DFT results

monoclinic ordered TaPTe0.25Se0.75 (C2) was studied in vdW-DF-C09, where its density of states within about 0.4 eV of the Fermi level equals 0.416 states/eV per atom.
orthorhombic ordered Zr0.5Ti0.5GeO4 (Immm) was studied in r²SCAN (remark: without LO-TO splitting), where its highest zone-center phonon frequency equals 832 cm-1.
Cs2HgPbSe4 (I-4) was studied in LDA, where its mean electron effective mass equals 0.24 m_e.
In experiments on unstrained MgO (rock-salt, Fm-3m), the band gap is 7.8 eV (approximate). Within evGW0@r²SCAN, MgO (+1% uniaxial strain along [001]) is found to have a theoretical smallest direct gap of 8.096 eV.
Within LAK, orthorhombic TaAu (Cmme) is found to have a volume of 19 Å³/atom.
rhombohedral Y2Co3Ge (R-3m) was studied in WC (remark: doubtful: it includes the strain energy of another functional's geometry), where its formation energy equals -0.4 eV/atom.
In the lab, unstrained Ba2InO3F (P4/nmm) shows a band gap of 4.28 eV (powder, diffuse reflectance). tetragonal Ba2InO3F (P4/nmm) (+2% biaxial strain in the (001) plane) was studied in HSE06, where its theoretical band gap equals 3.6 eV.
tetragonal Ga2AlNAs2 (I-4m2) (at 5 GPa) was studied in r²SCAN, where its lowest optical phonon at the zone centre (negative if imaginary) equals 77.36 cm⁻¹.